Calculated properties

Experiment gives HfO2 (P21/c) a volume of 11.53 Å³/atom (diffraction). At the SevenNet-l3i5 (machine-learned potential) level, HfO2 in Pca21 shows a volume of 11 Å³/atom.

At the GGA-PBEsol level, hexagonal Ni2ThH2 in P6/mmm shows a calculated band gap of 0.0 eV.

At the GGA-PBE level, tetragonal Cu3Mg2O5 in I-4m2 (at 12 GPa) shows a density of states within about 0.2 eV of the Fermi level of 0.695 states/eV per atom.

At the Stillinger-Weber (force field) level, orthorhombic Hg3S2Se in Imm2 (remark: without LO-TO splitting) shows a top optical phonon of 345 cm-1.

According to SCAN, rhombohedral Sc2YAlO6 in R32 has a calculated band gap of 4.1 eV.

At the PBE+D3(BJ) level, tetragonal LaOCl in P4/nmm shows a calculated band gap of 4.1 eV.

At the optB86b-vdW level, orthorhombic calcium trisulfide (CaS3) in Pmm2 (at 1 GPa) (remark: doubtful: the k-mesh, or the interpolation on it, may be too coarse) shows a volume of 21 Å³/atom.

Measurements on Si (Fd-3m) find a shear modulus of 66.6 GPa (isotropic aggregate from single-crystal elastic data), a Young's modulus of 179 GPa (single crystal, 298 K, whisker), a C11 of 167.72 GPa, a C12 of 63.9 GPa (cubic, single crystal, 298 K) and a C44 of 79.62 GPa (cubic, single crystal, 298 K). At the GGA-PBEsol level, diamond cubic elemental silicon shows a shear modulus (Hill average) of 61.22 GPa, a Young's modulus (Hill average) of 150.8 GPa, an elastic constant C11 of 156.2 GPa, an elastic constant C12 of 62.36 GPa and an elastic constant C44 of 73.17 GPa.